Calculated properties

Formula, Space group, observed, Functional, Result
Zr4TaRu5, P4/mmm, -, DFT-r2SCAN, B_0 205 GPa
Ca2MnS3 (calcium manganese sulfide), Pnma, -, DFT-r2SCAN, ratio of bulk modulus to shear modulus 2.01; speed of sound (longitudinal) 5.58 km s⁻¹; transverse sound velocity 3.05 km s⁻¹; Debye velocity 3.40 km s⁻¹; T_Debye 363 K; theoretical minimum κ_L 0.84 W/(m K)
Ba2CaCu2ZnO6, P4/mmm, -, r2SCAN+U, EFG V_zz (Ba) 3.71 ×10²¹ V/m²; asymmetry parameter of the electric field gradient at Ba 0.00; magnitude of e²qQ/h at the Ba site 21.2 MHz; highest NQR transition frequency for Ba 10.6 MHz; EFG V_zz (Ca) -1.13 ×10²¹ V/m²; asymmetry parameter of the electric field gradient at Ca 0.00
intermetallic AgAuZn, Cm, -, DFT-r2SCAN, worst-axis ρ_0λ 9.92 ×10⁻¹⁶ Ω m²
Ag3Au2In2, C2/m, -, DFT-r2SCAN, bare Drude plasma energy 7.44 eV; lowest of the three principal unscreened plasma energies 6.97 eV; energy of the lowest plasmon mode 9.40 eV; Q_LSP (−ε′/ε″) at 633 nm 1.4; solar absorptance α_s (opaque) 20 %; VLT (10 nm film) 23 %
Rb2MgSe2 (rubidium magnesium selenide), Ibam, -, r2SCAN+rVV10, formation energy relative to the convex hull 0.0 meV/atom; cohesion energy 3.24 eV/atom; crystal density 3.54 g cm⁻³
Bi2W3O10(TeO3)2, C2/c, -, DFT-r2SCAN, average electron effective mass 4.80 m_0
FeAl5, I4/mcm, -, DFT-r2SCAN, elastic constant C11 179 GPa; elastic constant C12 43.2 GPa; elastic constant C13 46.8 GPa; elastic constant C33 240 GPa; elastic constant C44 38.6 GPa; elastic constant C66 50.3 GPa
C5H6O4Zn, P2/c, -, r2SCAN+rVV10, elastic constant C46 3.8 GPa
La2SnS5 (lanthanum tin sulfide), Pbam, -, DFT-r2SCAN, rigidity modulus 37.7 GPa; Young's modulus of elasticity 97.4 GPa; Poisson's ratio ν 0.29; crystal density 5.07 g cm⁻³; bulk modulus under hydrostatic loading 76.8 GPa; universal anisotropy index (5G_V/G_R + K_V/K_R − 6) 0.41
intermetallic Sr5Ag5Zn2, C2/m, -, DFT-r2SCAN, VLT (10 nm film) 43 %; width of the hyperbolic region 0.00 eV; mean interband ε″ (800–2500 nm) 36
intermetallic SrAg5In, I-4m2, -, DFT-r2SCAN, heat of formation -0.20 eV/atom
intermetallic Y3Mg4Ni4, Immm, -, DFT-r2SCAN, bare Drude plasma energy 3.45 eV; lowest of the three principal unscreened plasma energies 2.73 eV; energy of the lowest plasmon mode 11.98 eV; Q_LSP (−ε′/ε″) at 633 nm 0.54; solar absorptance α_s (opaque) 33 %; VLT (10 nm film) 26 %
RbCaAlTe3 (rubidium calcium aluminum telluride), Cmcm, -, r2SCAN+rVV10, formation energy relative to the convex hull 32 meV/atom; cohesion energy 3.64 eV/atom; crystal density 4.17 g cm⁻³; spin-orbit-corrected formation energy per atom -1.247 eV/atom
NaGaHfCl6 (sodium gallium hafnium chloride), P-31c, -, r2SCAN+rVV10, average electron effective mass 1.20 m_0
CaRhGe2 (calcium rhodium germanide), Immm, -, DFT-r2SCAN, small-sphere absorption in water over the 400–700 nm range 20 μm²/μm³; small-sphere absorption in water over the 700–1350 nm range 7.1 μm²/μm³
Mg2IrSi2 (magnesium iridium silicide), C2/m, -, DFT-r2SCAN, worst-axis ρ_0λ 30.8 ×10⁻¹⁶ Ω m²
C14H28CoN2O16P4, P-1, -, r2SCAN+rVV10, total magnetic moment per atom 0.05 μ_B/atom
TaS3 (tantalum sulfide), P2_1/m, "TaS3 (orthorhombic, C2221): band gap = 0.14 eV (Peierls (CDW) gap, low-temperature state below 215 K, resistivity vs temperature)", r2SCAN + spin-orbit coupling, electronic band gap at the r2SCAN+SOC level 0.16 eV
intermetallic TiV6Mn2, C2/m, -, DFT-r2SCAN, magnitude of e²qQ/h at the Mn site 8.22 MHz; highest NQR transition frequency for Mn 2.30 MHz
La2IrSi2 (lanthanum iridium silicide), C2/m, -, DFT-r2SCAN, V/N 23.4 Å³ per atom
FrK2PdF5 (francium potassium palladium fluoride), P4/mbm, -, DFT-r2SCAN, electron density-of-states effective mass 27 m_0; N_c at 300 K 3.6e+21 cm⁻³; gap to the next-higher conduction band 0.00 eV; energy separation ΔE to the next valence band 0.00 eV
Y2PtSi (yttrium platinum silicide), Amm2, -, DFT-r2SCAN, ε_2^inter(0.5 eV) 35; ε_2^inter(0.75 eV) 37; ε_2^inter(1 eV) 31; ε_2^inter(1.25 eV) 24; ε_2^inter(1.5 eV) 22; ε_2^inter(2 eV) 19
Sc2Ti4Ge3C3, C2/c, -, DFT-r2SCAN, avg. Bader vol. (Sc) 10.2 Å^3; avg. Bader vol. (Ti) 9.4 Å^3; avg. Bader vol. (Ge) 23.3 Å^3; avg. Bader vol. (C) 14.3 Å^3
LiCaCu2Cl6 (lithium calcium copper chloride), P-1, -, r2SCAN+U, Cu 3d electron count per atom (filled states) 9.6; occupied Cu 3d band center relative to the valence band maximum -2.40 eV; Cl 3p electron count per atom (filled states) 5.7; occupied Cl 3p band center relative to the valence band maximum -2.60 eV
intermetallic LaMgPdAg, R3m, -, DFT-r2SCAN, reflection dip wavelength λ_dip 440 nm; reflectance at the dip minimum 38 %
In2S3 (indium sulfide), R-3c, "In2S3 (I41/amd): bulk modulus = 63 GPa (powder, high-pressure X-ray diffraction)", DFT-r2SCAN, B_0 83 GPa
C26H8F2N4S4, P-1, -, r2SCAN+rVV10, conduction-band effective mass at 4° to the b direction 0.63 m_0; m_e* (19° from [101]) 3.2 m_0
intermetallic La2Pd3AgZn4, P-4m2, -, DFT-r2SCAN, real relative permittivity (n² − k²) at 633 nm -6.5; imaginary relative permittivity (2nk) at 633 nm 11
intermetallic CaPd3Sn2, P6/mmm, -, DFT-r2SCAN, EFG V_zz (Ca) 1.26 ×10²¹ V/m²; asymmetry parameter of the electric field gradient at Ca 0.00; magnitude of e²qQ/h at the Ca site 1.24 MHz; highest NQR transition frequency for Ca 0.265 MHz; EFG V_zz (Pd) -3.47 ×10²¹ V/m²; asymmetry parameter of the electric field gradient at Pd 0.69
C24H22CuN4O4, P-1, -, r2SCAN+rVV10, μ_Cu 0.67 μB
BaPt2Sn2, C2/m, -, DFT-r2SCAN, small-sphere absorption in water over the 400–700 nm range 23 μm²/μm³; small-sphere absorption in water over the 700–1350 nm range 6.5 μm²/μm³